Computed values

Calculations on Bi2TiAlO6 in I4/m with PBE (remark: doubtful) yield a density of states N(E) averaged over approximately EF ± 0.2 eV of 0.327 states/eV per atom. With LDA, we obtain for LaI2 in I4/mmm a density of states N(E) averaged over approximately EF ± 0.2 eV of 0.416 states/eV per atom and a Fermi-surface average of vF of 4.221 10⁵ m/s. With PBEsol, we obtain for ordered Zr0.5Hf0.5Si in Pmc2_1, no. 26 a density of states N(E) averaged over approximately EF ± 0.2 eV of 0.242 states/eV per atom. With r²SCAN, we obtain for TaSi2 in I4/mmm (on the lattice of ZrSi2) a density of states N(E) averaged over approximately EF ± 0.2 eV of 0.271 states/eV per atom and a Fermi-surface average of vF of 7.408 10⁵ m/s. Calculations on NbPtNi in Imm2 with PBE yield a density of states N(E) averaged over approximately EF ± 0.2 eV of 0.692 states/eV per atom and a Fermi-surface average of vF of 4.544 10⁵ m/s. With rev-vdW-DF2, we obtain for NbSnSe2Te2 in P2/m, no. 10 (biaxial ε∥ = -3%, (001) plane) a density of states N(E) averaged over approximately EF ± 0.2 eV of 0.462 states/eV per atom, an E(ε) − E(0) of 11.76 meV atom⁻¹ and a ⟨σ∥⟩ (tension positive) of -2.334 GPa. Calculations on MnCo in Pm-3m (+1.5% biaxial strain in the (111) plane) with PBEsol yield a density of states N(E) averaged over approximately EF ± 0.2 eV of 0.915 states/eV per atom, a Fermi-surface average of vF of 2.945 10⁵ m/s, a near-EF spin polarization of 81.16 %, a largest local magnetic moment (spin contribution) of 2.767 μB, an E(ε) − E(0) of 6.700 meV atom⁻¹ and a ⟨σ∥⟩ (tension positive) of 6.541 GPa. With rev-vdW-DF2, we obtain for FeTaSe4 in P-6m2 (on the lattice of FeTaS4) a density of states N(E) averaged over approximately EF ± 0.2 eV of 0.689 states/eV per atom, a near-EF spin polarization of -8.32 % and a largest local magnetic moment (spin contribution) of 1.572 μB. With PBE, we obtain for W7Mo in C2/m a density of states N(E) averaged over approximately EF ± 0.2 eV of 0.492 states/eV per atom. Calculations on HFeO2 in Cmcm with LDA yield a density of states N(E) averaged over approximately EF ± 0.2 eV of 0.660 states/eV per atom, a near-EF spin polarization of -96.78 % and a largest local magnetic moment (spin contribution) of 0.854 μB. As measured, HFeO2 (Pnma) has an ordered moment of 3.8 μB (powder, for Fe, quoted from Bocquet and Kennedy). Calculations on TiAlRu2 in P4/mmm, no. 123 with revPBE yield a density of states N(E) averaged over approximately EF ± 0.2 eV of 0.622 states/eV per atom and a Fermi-surface average of vF of 3.871 10⁵ m/s. With WC, we obtain for TaP in P-6m2, no. 187 (same cell size and shape as MoP) a density of states N(E) averaged over approximately EF ± 0.2 eV of 0.155 states/eV per atom and a Fermi-surface average of vF of 4.565 10⁵ m/s. With LDA, we obtain for CaAgGaSb2 in P3m1 (+2% biaxial strain in the (0001) plane) a density of states N(E) averaged over approximately EF ± 0.2 eV of 0.300 states/eV per atom. Calculations on Gd2GeSi in Amm2 with PBE yield a density of states N(E) averaged over approximately EF ± 0.2 eV of 0.681 states/eV per atom, a Fermi-surface average of vF of 3.284 10⁵ m/s, a near-EF spin polarization of -25.53 % and a largest local magnetic moment (spin contribution) of 7.056 μB. With PBE, we obtain for tetragonal ZrAl3 ((001) plane strained biaxially by +4.5%, remaining dimensions unchanged) a density of states N(E) averaged over approximately EF ± 0.2 eV of 0.325 states/eV per atom, an E(ε) − E(0) of 52.93 meV atom⁻¹ and a ⟨σ∥⟩ (tension positive) of 9.641 GPa. Calculations on ordered Si0.5Sn0.5 in R3m, no. 160 (biaxial ε∥ = -1.5%, (0001) plane) with LDA yield a density of states N(E) averaged over approximately EF ± 0.2 eV of 0.152 states/eV per atom. Calculations on Ni2HgSi in P4/mmm, no. 123 with LDA yield a density of states N(E) averaged over approximately EF ± 0.2 eV of 0.354 states/eV per atom and a Fermi-surface average of vF of 6.065 10⁵ m/s. With LDA, we obtain for CuGaSi in P4/nmm, no. 129 ((001) plane strained biaxially by -4.5%, remaining dimensions unchanged) a density of states N(E) averaged over approximately EF ± 0.2 eV of 0.240 states/eV per atom and a ⟨σ∥⟩ (tension positive) of -12.42 GPa. With LAK, we obtain for Hf6CN3 in Pm, no. 6 ((100) plane strained biaxially by +1.5%, remaining dimensions unchanged) a density of states N(E) averaged over approximately EF ± 0.2 eV of 0.318 states/eV per atom. With LDA (VWN), we obtain for Cu in Fm-3m, no. 225 a density of states N(E) averaged over approximately EF ± 0.2 eV of 0.296 states/eV per atom and a Fermi-surface average of vF of 10.99 10⁵ m/s. With rSCAN, we obtain for ordered Zr0.5Ti0.5N in R-3m, no. 166 a density of states N(E) averaged over approximately EF ± 0.2 eV of 0.393 states/eV per atom and a Fermi-surface average of vF of 6.744 10⁵ m/s. With PBEsol, we obtain for L12 NbRu3 in Pm-3m, no. 221 a density of states N(E) averaged over approximately EF ± 0.2 eV of 1.102 states/eV per atom, a Fermi-surface average of vF of 4.840 10⁵ m/s, a shear modulus (VRH average) of 148.0 GPa, a Young's modulus E in the Hill approximation of 380.8 GPa, an elastic constant C11 of 435.9 GPa and an elastic constant C12 of 227.7 GPa. Calculations on Sn3Se4Te2 in P-3m1, no. 164 (biaxial ε∥ = +1%, (0001) plane) with r²SCAN (remark: doubtful: the k-mesh, or the interpolation on it, may be too coarse) yield a density of states N(E) averaged over approximately EF ± 0.2 eV of 0.209 states/eV per atom. Calculations on Pt6InAs in P4/mmm, no. 123 (same cell size and shape as Pt6InSb) with PBE yield a density of states N(E) averaged over approximately EF ± 0.2 eV of 0.715 states/eV per atom. Calculations on Cd2PCl in R-3m, no. 166 with PBE yield a density of states N(E) averaged over approximately EF ± 0.2 eV of 0.177 states/eV per atom and a Fermi-surface average of vF of 4.876 10⁵ m/s. With PBE, we obtain for VNbCB in R3m (remark: doubtful: the average over energy may be far from the value at the Fermi level itself, and can even change the other way) a density of states N(E) averaged over approximately EF ± 0.2 eV of 0.490 states/eV per atom. With r²SCAN, we obtain for HfTa3C4 in Pm-3m, no. 221 a density of states N(E) averaged over approximately EF ± 0.2 eV of 0.268 states/eV per atom, a shear modulus (VRH average) of 237.9 GPa, a Young's modulus E in the Hill approximation of 570.9 GPa, an elastic constant C11 of 718.4 GPa, an elastic constant C12 of 116.1 GPa and an elastic constant C44 of 203.1 GPa. With LAK, we obtain for Ba2FeTaO6 in P4/mmm, no. 123 (strained +4.5% in shear between [001] and [110]) a density of states N(E) averaged over approximately EF ± 0.2 eV of 0.089 states/eV per atom, a near-EF spin polarization of -42.61 % and a largest local magnetic moment (spin contribution) of 4.099 μB. Calculations on Li3Cu5 in P3m1 with WC yield a density of states N(E) averaged over approximately EF ± 0.2 eV of 0.335 states/eV per atom. Calculations on TaSiC2 in R3m with PW91 yield a density of states N(E) averaged over approximately EF ± 0.2 eV of 0.393 states/eV per atom and a Fermi-surface average of vF of 3.625 10⁵ m/s. With PBEsol, we obtain for MoZrTi2Si4 in Pmmm, no. 47 (same cell size and shape as HfZrTi2Si4) a density of states N(E) averaged over approximately EF ± 0.2 eV of 0.597 states/eV per atom. Calculations on TaAlCo6 in P-6m2 with LDA yield a density of states N(E) averaged over approximately EF ± 0.2 eV of 1.431 states/eV per atom, a near-EF spin polarization of -47.85 % and a largest local magnetic moment (spin contribution) of 0.995 μB.